First-principles data

When YCu (Pm-3m) is measured, the formation enthalpy is -39 kJ/mol. GGA-PBE predicts that YCu in Pm-3m has an enthalpy of formation of -0.26 eV atom⁻¹.
In the lab, AlSb (F-43m) shows a zone-centre TO phonon of 318 cm⁻¹ (zincblende, 298 K). r²SCAN+rVV10 gives aluminum antimonide a transverse optical phonon frequency at the Γ point of 317 cm⁻¹.
When HgGa2S4 (I-4) is measured, the volume is 22.21 Å³/atom (diffraction). optB88-vdW gives defect chalcopyrite mercury thiogallate a mean atomic volume of 23.1 Å^3/atom.
Experimentally, NaBH4 (Fm-3m) has a formation enthalpy of -188.6 kJ/mol (298 K). MS2 gives tetragonal sodium borohydride in P4_2/nmc an enthalpy of formation of -0.41 eV atom⁻¹.
Experimentally, MoSi2 (I4/mmm) has a bulk modulus of 191.8 GPa (tetragonal, about 95% dense, 5.991 g/cc). vdW-DF3-opt2 gives C11b molybdenum disilicide a bulk modulus of 207 GPa.
In experiments on NaBa4Sb3O12 (Im-3m), a = 8.221 Å (cubic). r²SCAN+D4 gives NaBa4Sb3O12 in Im-3m an a of 8.278 angstrom.
PBE+U predicts that rubidium cobalt fluoride in Pm-3m (remark: in its own antiferromagnetic order) has a net magnetization of 0.00 μ_B/atom.
Experimentally, CeB6 (Pm-3m) has a = 4.143 Å (338 K, diffraction). MS2 gives cerium hexaboride in Pm-3m an a of 4.114 angstrom.
In the lab, K3SmAs2S8 (C2/c) shows a band gap of 2.2 eV (UV/vis/NIR spectroscopy). B3LYP predicts that K3SmAs2S8 in C2/c (remark: 4f levels left out) has a calculated Eg^dir of 3.28 eV.
As measured, HgF2 (Fm-3m) has a formation enthalpy of -418 kJ/mol, or -1.44 eV/atom (298 K). r²SCAN+rVV10 gives mercuric fluoride in Fm-3m an enthalpy of formation of -1.65 eV atom⁻¹.
optB88-vdW predicts that BaLa2In2Se7 in Pbam has an a of 12.207 angstrom, a b-axis lattice constant of 13.041 angstrom and a unit cell dimension c of 4.226 angstrom.
r²SCAN gives KInS2 in C2/c an enthalpy of formation of -1.17 eV atom⁻¹.